Computed values

rhombohedral ordered CdS₀.₄Se₀.₆ (R3m), biaxially strained by +0.5% in the (0001) plane; r²SCANh; theoretical lowest direct bandgap: 1.601 eV
trigonal elemental selenium (P3₁21), biaxially strained by -2.25% in the (101̄0) plane; r²SCAN+D4; theoretical lowest direct bandgap: 1.636 eV; vs observed: unstrained Se (P3221): smallest direct gap 1.95 eV (at an unstated temperature)
trigonal ordered Hf₀.₅Ti₁.₅SiC₃ (P3m1); GLLB-SC; theoretical lowest direct bandgap: 1.747 eV
rhombohedral Cs₂O₈S₂Sr (R3̄m); DFT (PBEsol); theoretical lowest direct bandgap: 5.754 eV
InGa2P3 (I-4m2), +1.5% biaxial strain in the (001) plane; hybrid DFT (HSE06); theoretical lowest direct bandgap: 1.951 eV
monoclinic Al₂N₄ScY (C2/m), biaxially strained by +1.2% in the (010) plane; hybrid DFT (HSE06); theoretical lowest direct bandgap: 2.682 eV
rhombohedral ordered Sn₀.₂Ge₀.₈Se₀.₈Te₀.₂ (R3m); B3PW91; theoretical lowest direct bandgap: 1.141 eV
orthorhombic AgSSeY (Cmm2), +2.25% axial strain along [010] at fixed cross-section; hybrid DFT (HSE06); theoretical lowest direct bandgap: 1.855 eV
trigonal Cl₆MgRbRh (P312); GW (G₀W₀@HSE06); theoretical lowest direct bandgap: 5.088 eV
monoclinic O₂RbSb (C2/c); TPSS; theoretical lowest direct bandgap: 2.343 eV
SnO2 (C2/m); hybrid DFT (HSE06); theoretical lowest direct bandgap: 3.617 eV; vs observed: SnO2 (rutile, P42/mnm): band gap 3.6 eV (direct, low temperature)
triclinic ordered Ag₂ZnSiSe₁.₅S₂.₅ (P1), +4.5% axial strain along [100] at fixed cross-section; hybrid DFT (HSE06); theoretical lowest direct bandgap: 2.431 eV
Be5Pt (F-43m), -2.4% biaxial strain in the (001) plane; DFT (r2SCAN) (remark: doubtful: the gap is so narrow that the bands may be crossed or inverted); theoretical lowest direct bandgap: 0.753 eV
tetragonal ordered Ge₀.₃₇₅Si₀.₆₂₅ (I4̄2m); HSE12; theoretical lowest direct bandgap: 1.379 eV
trigonal ordered Ge₀.₂Si₀.₈C (P3m1); DFT (LDA); theoretical lowest direct bandgap: 2.818 eV
rhombohedral ordered In₀.₇₅Ga₀.₂₅Se₀.₇₅S₀.₂₅ (R3m), +3% shear deformation between [11̄00] and [0001]; r²SCAN+D3(BJ); theoretical lowest direct bandgap: 0.912 eV
ZnCd3S4 (I-42m); evGW0@PBEsol; theoretical lowest direct bandgap: 2.286 eV
rhombohedral Al₄BP₅ (R3m), lattice fixed to that of Al₄BAs₅; DFT (r2SCAN); theoretical lowest direct bandgap: 1.057 eV
trigonal PtS₆SnZr (P3m1), +0.75% shear deformation between [112̄0] and [11̄00]; HSE06+D3(BJ); theoretical lowest direct bandgap: 1.863 eV; strain-induced change in total energy: 0.235 meV atom⁻¹; τ_shear: 0.500 GPa
ZnCdGa4O8 (C2/m); B3LYP; theoretical lowest direct bandgap: 3.054 eV
orthorhombic ordered In₀.₆Ga₀.₄As (Imm2); r²SCANh; theoretical lowest direct bandgap: 0.731 eV
2H-WTe2 (P63/mmc), +2.4% biaxial strain in the (0001) plane; LDA (VWN); theoretical lowest direct bandgap: 0.754 eV
rhombohedral ordered Ga₀.₄Al₀.₆P₀.₂Sb₀.₈ (R3m), +4.5% shear deformation between [0001] and [112̄0]; hybrid DFT (HSE06); theoretical lowest direct bandgap: 0.627 eV; strain-induced change in total energy: 5.551 meV atom⁻¹; τ_shear: 1.448 GPa
orthorhombic Ga₂Ru (Fddd), 3 GPa; HSE03; theoretical lowest direct bandgap: 1.393 eV